Computed values

A slab cut parallel to the (010) plane of MgCdHgS₃ (film thickness ca. 8 Å, Miller indices {100} in the underlying tetragonal lattice, Te substitution at the outermost S positions) was studied in HSE06 hybrid DFT, where its ionization potential (IP) equals 5.2 eV.
Within r2SCAN meta-GGA, the (11-20) surface of Ga4AlN2P3 (space group R3m) (3.6 Å film) is found to have an ionization potential (IP) of 6.0 eV.
Within r2SCAN meta-GGA, a (100) film of AgAlO2 (about 11 Å thick, with Na for the outermost Ag) is found to have an ionization potential (IP) of 5.0 eV.
Within r2SCAN meta-GGA, monoclinic InGa₂AlO₆(110) surface (space group C2/c) (13.0 Å thick film) is found to have an ionization potential (IP) of 7.0 eV.
Within HSE06+D3, a 2D sheet of rhombohedral CdAt₂ (space group R3̄m) (2-layer slab) is found to have an ionization potential (IP) of 6.3 eV.
The (010) surface of LiLa2ReO6 (space group P21/c) (8.5 Å film) was studied in r2SCAN meta-GGA, where its ionization potential (IP) equals 4.5 eV.
monoclinic RbBeI₃(001) surface (space group C2/m) (6.0 Å thick film) was studied in DFT (PBEsol), where its ionization potential (IP) equals 5.8 eV.
A 2D sheet of hexagonal SbSeCl (space group P6₃mc) (1 ML) was studied in rVV10 (remark: doubtful), where its ionization potential (IP) equals 6.9 eV.
tetragonal CeCo₂Ge₂(100) surface (space group I4/mmm) (4.0 Å thick film) was studied in PBEsol+SOC, where its ionization potential (IP) equals 4.2 eV.
Within r2SCAN meta-GGA, orthorhombic Ga₅NP₄(100) surface (space group Imm2) (7.4 Å thick film) is found to have an ionization potential (IP) of 5.7 eV.
Within HSE06 hybrid DFT, rhombohedral NiGeO₃(0001) surface (space group R3̄) (9.1 Å thick film) is found to have an ionization potential (IP) of 6.5 eV.
Within HSE06 hybrid DFT, monoclinic PbCd₃S₄(010) surface (space group Cm) (8.4 Å thick film) is found to have an ionization potential (IP) of 5.7 eV.
Within DFT (PBEsol), rhombohedral Pb₄SnS₅(112̄0) surface (space group R3̄m) (8.3 Å thick film) is found to have an ionization potential (IP) of 4.4 eV.
monoclinic FeTeO₃F(001) surface (space group P2₁/c) (18.5 Å thick film) was studied in HSE06 hybrid DFT (remark: not the ground state), where its ionization potential (IP) equals 6.7 eV.
trigonal CsMnVCl₆(112̄0) surface (space group P312) (6.3 Å thick film) was studied in r2SCAN+rVV10, where its ionization potential (IP) equals 6.3 eV.
A slab cut parallel to the (112̄0) plane of Rb₂K₂BeAs₂ (thickness ≈ 8 Å, indices referred to the ordered cell, Mg substituted for the outermost Be) was studied in r2SCAN meta-GGA, where its ionization potential (IP) equals 3.0 eV.
The (010) surface of YHOSe (space group P21/m) (9.9 Å film) was studied in r2SCAN+D3(BJ), where its ionization potential (IP) equals 5.0 eV.
Within r2SCAN+D3(BJ)+SOC, monoclinic CsAuSe₂S(001) surface (space group C2/c) (10.6 Å thick film) is found to have an ionization potential (IP) of 5.1 eV.
tetragonal Pb₄Se₃Te(110) surface (space group P4/mmm) (9.3 Å thick film) was studied in HSE06 hybrid DFT, where its ionization potential (IP) equals 4.7 eV.
Within N12-SX, the (110) surface of Hg2STe (space group I-42d) (8.8 Å film) is found to have an ionization potential (IP) of 5.4 eV.
trigonal CdZn₃S₂Te₂(112̄0) surface (space group P3m1) (4.1 Å thick film) was studied in MGGAC, where its ionization potential (IP) equals 6.3 eV.
rhombohedral CsLi₂BiBr₆(112̄0) surface (space group R3̄) (10.4 Å thick film) was studied in HISS, where its ionization potential (IP) equals 7.7 eV.
Experiment gives ZrS1.5Se0.5 (alloy, P-3m1) an ionisation energy of 6.74 eV ((001) face, photoemission threshold). A sheet of Zr2S3Se (space group Pmn21) (4 layers) was studied in HSEsol (remark: doubtful), where its ionization potential (IP) equals 6.7 eV.
A 2D sheet of trigonal HgB₂C₈N₈ (space group P3̄m1) (2-layer slab) was studied in mTASK, where its ionization potential (IP) equals 10.1 eV.